Computed values

Within PET-OMat, harmonic, on a structure that the potential relaxed and DFT didn't, CuCrO2 [R-3m] (remark: without LO-TO splitting) is found to have an ω_max(Γ) of 672 cm^-1. As measured, it has a highest zone-centre phonon of 703 cm⁻¹ (3-layer polytype, powder, Raman).
TiOCl (titanium(III) oxychloride) [Pmmn] was studied in rev-vdW-DF2, where its elastic stiffness coefficient c33 equals 28.9 GPa, its elastic stiffness coefficient c44 equals 15.5 GPa and its elastic stiffness coefficient c66 equals 44.2 GPa.
fluorite TbO2 [Fm-3m] (4f electrons in the valence) was studied in RPBE (remark: in its own antiferromagnetic order), where its magnetic moment equals 0.00 Bohr magnetons per atom.
AlB2-type VB2 [P6/mmm] was studied in B3LYP, where its isotropic modulus of rigidity equals 249 GPa, its isotropic modulus of elasticity E equals 581 GPa, its polycrystalline Poisson's ratio ν equals 0.169, its elastic stiffness coefficient c11 equals 714 GPa, its elastic stiffness coefficient c12 equals 128 GPa and its elastic stiffness coefficient c13 equals 110 GPa. Experiment gives VB2 (P6/mmm) a Young's modulus of 510 GPa.
Within BEEF-vdW, hexagonal close-packed zirconium is found to have a V/N of 23.5 A^3/atom. When Zr (P63/mmc) is measured, the volume is 23.28 Å³/atom (diffraction).
Within BEEF-vdW, wolframite-type magnesium tungsten oxide is found to have a length of lattice vector a of 4.747 angstrom, a b-axis lattice constant of 5.780 angstrom, a c-axis length of 4.985 angstrom and a ∠(a, c) of 90.56 deg. Experimentally, it has a = 4.689, b = 5.675, c = 4.928 Å (wolframite, powder x-ray diffraction, on the paper's own axes).
Within PBEsol, Reuss's bound at 300 K, on the crystal relaxed again in that, ReB₄ (rhenium tetraboride) [P6₃/mmc] is found to have a bulk elastic modulus of 302 GPa.
Within AM05, KFeO2 [Pbca] is found to have a V/N of 15.5 A^3/atom. Experimentally, it has a volume of 15.55 Å³/atom (diffraction).
Within vdW-DF2, B2 TiNi [Pm-3m] is found to have a length of lattice vector a of 3.066 angstrom. Experimentally, it has a = 3.015 Å (B2, 298 K).
zinc-blende indium(III) antimonide [F4̄3m] was studied in vdW-DF3-opt2, where its Γ-point TO mode frequency equals 169 cm^-1. Experiment gives it a zone-centre TO phonon of 22.6 meV, or 182 cm⁻¹ (zincblende, Raman spectroscopy).
LiNO₃ (lithium nitrate) [R3̄c] was studied in r²SCANh, where its computed energy gap equals 4.78 eV.
vacancy-ordered double perovskite rubidium hexabromotellurate [Fm3̄m] (at the r2SCAN+rVV10 geometry) was studied in G0W0@r²SCAN, where its computed direct gap E_g^dir equals 3.65 eV.
Within DFT (PBE), Be₂(BO₃)(OH) [Pbca] is found to have a computed energy gap of 5.84 eV.
tetragonal scheelite bismuth orthovanadate was studied in RPBE, where its formation energy equals -1.81 eV per atom.
Within r²SCAN+D4, Zn₃P₂S₈ [P4̄n2] is found to have a V/N of 21.0 A^3/atom. As measured, it has a volume of 21.31 Å³/atom (diffraction).
Within r²SCAN0, perovskite KZnF3 [Pm-3m] is found to have an isotropic modulus of rigidity of 42.5 GPa, an isotropic modulus of elasticity E of 110 GPa, a polycrystalline Poisson's ratio ν of 0.292, an elastic stiffness coefficient c11 of 152 GPa, an elastic stiffness coefficient c12 of 56.1 GPa and an elastic stiffness coefficient c13 of 56.1 GPa. In experiments on KZnF3 (Pm-3m), the shear modulus is 39.2 GPa (cubic perovskite, 295 K, Hill average of measured single-crystal elastic constants, ultrasonic pulse), the Poisson's ratio is 0.289 (cubic perovskite, 295 K, Hill average of measured single-crystal elastic constants, ultrasonic pulse), the C11 is 134.5 GPa and the C12 is 52.7 GPa.
Ruddlesden–Popper Sr3Ti2O7 [I4/mmm] (on the r2SCAN structure) was studied in PBE0, where its computed energy gap equals 4.18 eV. In the lab, it shows a band gap of 3.2 eV (layered perovskite).
orthorhombic iodine (at the r2SCAN+rVV10 geometry) was studied in r²SCANh, where its computed direct gap E_g^dir equals 1.91 eV. In experiments on it, the band gap is 1.35 eV (electrical and photoconductivity measurements).
Within hybrid DFT (HSE06), C15 ZrFe2 [Fd-3m] is found to have an isotropic modulus of rigidity of 69.5 GPa, an isotropic modulus of elasticity E of 176 GPa, a polycrystalline Poisson's ratio ν of 0.262, an elastic stiffness coefficient c11 of 216 GPa, an elastic stiffness coefficient c12 of 76.6 GPa and an elastic stiffness coefficient c13 of 76.6 GPa. When it is measured, the shear modulus is 75.6 GPa (C15 Laves, polycrystal, corrected for porosity, ultrasonic pulse-echo), the Young's modulus is 186 GPa (polycrystal, sound velocities) and the Poisson's ratio is 0.26 (polycrystal, derived from the sound-velocity E and G of Okada et al.).
Within r²SCAN0, CeSi (cerium monosilicide) [Pnma] is found to have a V/N of 24.9 A^3/atom. Measurements on CeSi (Pnma) find a volume of 24.42 Å³/atom (diffraction).
Within optB88-vdW, Pr3Ga3Ge2O10S3 [P-62c] is found to have a length of lattice vector a of 10.151 angstrom and a c-axis length of 7.432 angstrom.
Within r²SCANh, Ba2InSbSe5 [Cmc21] is found to have a computed direct gap E_g^dir of 2.15 eV.
NaB3O5 [P21/c] was studied in r²SCAN0, where its V/N equals 10.9 A^3/atom. As measured, it has a volume of 11.12 Å³/atom (diffraction).
Within HSE06+D3, 2-manganese tetraphosphide [P1̄] is found to have a magnetic moment of 0.00 Bohr magnetons per atom.
CsInTe₂ [C2/c] was studied in RPBE, where its length of lattice vector a equals 13.023 angstrom, its b-axis lattice constant equals 13.024 angstrom, its c-axis length equals 18.955 angstrom and its ∠(a, c) equals 99.92 deg.
calciotantite (CaTa₄O₁₁) was studied in DFT (r2SCAN) (remark: of the electrons alone, at long wavelengths), where its RI equals 2.18 and its birefringence magnitude equals 0.0569.
perovskite yttrium orthoferrite was studied in PBE0, where its spin moment at the Fe site equals 3.98 Bohr magnetons.
CeSn₃ [Pm3̄m] was studied in HSE06, corrected for spin-orbit coupling, where its formation energy equals -0.59 eV per atom. In the lab, CeSn3 (Pm-3m) shows a formation enthalpy of -234.4 kJ/mol (powder, direct calorimetry).
alpha-nickel monosulfide was studied in optB88-vdW, where its bulk elastic modulus equals 136 GPa. Measurements on it find a bulk modulus of 156 GPa (NiAs type, isothermal, powder XRD).
zinc-blende cadmium selenide [F4̄3m] was studied in r²SCAN0, where its V/N equals 28.5 A^3/atom. Experiment gives CdSe (P63mc) a volume of 28.05 Å³/atom (diffraction).
CsCeCdSe₃ [Cmcm] was studied in B3LYP, where its length of lattice vector a equals 4.509 angstrom, its b-axis lattice constant equals 16.520 angstrom and its c-axis length equals 11.768 angstrom. Experiment gives it a = 4.388, b = 15.758, c = 11.424 Å (153 K, diffraction, on the paper's own axes).
Within AM05, heazlewoodite (nickel subsulphide) is found to have a length of lattice vector a of 5.634 angstrom and a c-axis length of 6.990 angstrom. Experiment gives it a = 5.746, c = 7.134 Å (heazelwoodite, rhombohedral).